Simulation summary

Al3 As2 Bi1 [I-4m2] by GGA-PBEsol → bulk modulus B0 61 GPa
ordered Sn0.25Si0.25Ge0.5 [Cm] by GFN1-xTB (tight binding) → bulk modulus B0 71 GPa
zinc-blende germanium carbide by GGA-PBEsol → bulk modulus B0 186 GPa
YAlO3 [R32] by MACE-MPA-0 (machine-learned potential) → bulk modulus B0 174 GPa; vs observed: YAlO3 (Pnma): bulk modulus 192 GPa
Ba1 F2 I2 Sr1 [Imma] by PET-MAD-S 1.6 (machine-learned potential) (remark: doubtful: it relaxed to a cell whose proportions differ from the given one's by over 8%) → bulk modulus B0 27 GPa
C3 Ge1 Si12 [Pm] by PET-OMAD-S (machine-learned potential) → bulk modulus B0 104 GPa
Ca1 Mg1 O4 [P21/c] by GGA-PBEsol → bulk modulus B0 114 GPa
Bi2 S3 Sb2 Te3 [Cm] by PET-OMAD-S+D3(BJ) (machine-learned potential) → bulk modulus B0 40 GPa
Al3 Lu1 O6 [Cm] by MACE-MPA-0+D3(BJ) (machine-learned potential) → bulk modulus B0 166 GPa
PdPtSe2S2 [P-1] by MACE-MPA-0 (machine-learned potential) (remark: doubtful: it relaxed to a cell whose proportions differ from the given one's by over 8%) → bulk modulus B0 25 GPa
Ba1 Cl2 F2 Sr1 [Imma] by GGA-PBE → bulk modulus B0 43 GPa
ordered K0.5Na0.5H [P4/mmm] by GGA-PBE → bulk modulus B0 18 GPa
Ge1 Si3 Sn2 [Imm2] by GGA-PBEsol → bulk modulus B0 67 GPa
C2 Hf1 Ta1 [Cm] by PET-OMat-S (machine-learned potential) → bulk modulus B0 270 GPa
C4 Sn3 Zr1 [P-43m] by GGA-PBE → bulk modulus B0 120 GPa
As1 Ga4 In1 P4 [I-4] by PET-OMat-S+D3(BJ) (machine-learned potential) → bulk modulus B0 75 GPa
ordered Sn0.25Si0.75 [Fmm2] by PET-OMAD-S (machine-learned potential) → bulk modulus B0 66 GPa
Hf5 N6 Zr1 [P-62m] by PET-MAD-S 1.6 (machine-learned potential) → bulk modulus B0 215 GPa
calcite-type ScBO3 [R-3c] by MACE-MPA-0 (machine-learned potential) → bulk modulus B0 150 GPa; vs observed: bulk modulus 166 GPa (synchrotron powder XRD in a diamond anvil cell at room temperature)
Br3 Cs2 Ge2 I3 [Cm] by PET-OMat-S+D3(BJ) (machine-learned potential) → bulk modulus B0 14 GPa
Ir1 O4 Rh1 [Pmn21] by MACE-MPA-0 (machine-learned potential) → bulk modulus B0 224 GPa
Fe1 Ni2 Pt2 [R-3m] by EAM (force field) → bulk modulus B0 171 GPa
C2 Ge1 Pb1 [P3m1] by PET-MAD-S 1.6+D3(BJ) (machine-learned potential) → bulk modulus B0 121 GPa
cadmium(II) oxide (CdO) [Fm-3m] by PBE+D3 → bulk modulus B0 124 GPa; vs observed: bulk modulus 147 GPa (powder, high-pressure X-ray diffraction)
Al2 Ga4 N3 P3 [C222] by GGA-PBEsol → bulk modulus B0 123 GPa
Ge1 Na2 O4 Zn1 [C2221] by SevenNet-0 (machine-learned potential) → bulk modulus B0 64 GPa
GeBiSbTe4 [R3m] by DFT-LDA → bulk modulus B0 43 GPa
Hf1 S3 Se1 Zr1 [Pm] by PET-MAD-S 1.6+D3(BJ) (machine-learned potential) → bulk modulus B0 35 GPa
Al3 As3 In1 P1 [Amm2] by SevenNet-l3i5 (machine-learned potential) → bulk modulus B0 64 GPa
YZnSiN3 [Cc] by PET-OMat-S (machine-learned potential) → bulk modulus B0 151 GPa
Ta8BC3 [P422] by MACE-MPA-0 (machine-learned potential) → bulk modulus B0 267 GPa
L10 PdAu by GGA-PBEsol → bulk modulus B0 188 GPa